hcp elemental tin; PET-MAD-S 1.6 (machine-learned potential); mean atomic volume: 27.1 Å³/atom [measured: Sn (I41/amd): volume 27.05 Å³/atom (diffraction)]
Zr2RuC in P63/mmc; AM05; mean atomic volume: 15.2 Å³/atom
mercury(II) telluride in No. 216, at 8 GPa; PBEsol; mean atomic volume: 30.4 Å³/atom [measured: HgTe (F-43m) at ambient pressure: volume 33.50 Å³/atom (diffraction)]
HfV₂NbN₄ in No. 187; PBEsol; mean atomic volume: 9.6 Å³/atom
ZrW₃N₄ in No. 221; PW91; mean atomic volume: 10.8 Å³/atom
AlB2-type yttrium diboride, -3.6% biaxial strain in the (0001) plane; PBE; mean atomic volume: 11.4 Å³/atom [measured: unstrained YB2 (P6/mmm): volume 12.12 Å³/atom (diffraction)]
rock salt columbium carbide, +2% biaxial strain in the (001) plane; PBEsol; mean atomic volume: 11.4 Å³/atom [measured: unstrained NbC (Fm-3m): volume 11.16 Å³/atom (diffraction)]
ordered AlP₀.₅As₀.₅ in No. 156, +1.2% biaxial strain in the (0001) plane; PBE; mean atomic volume: 22.6 Å³/atom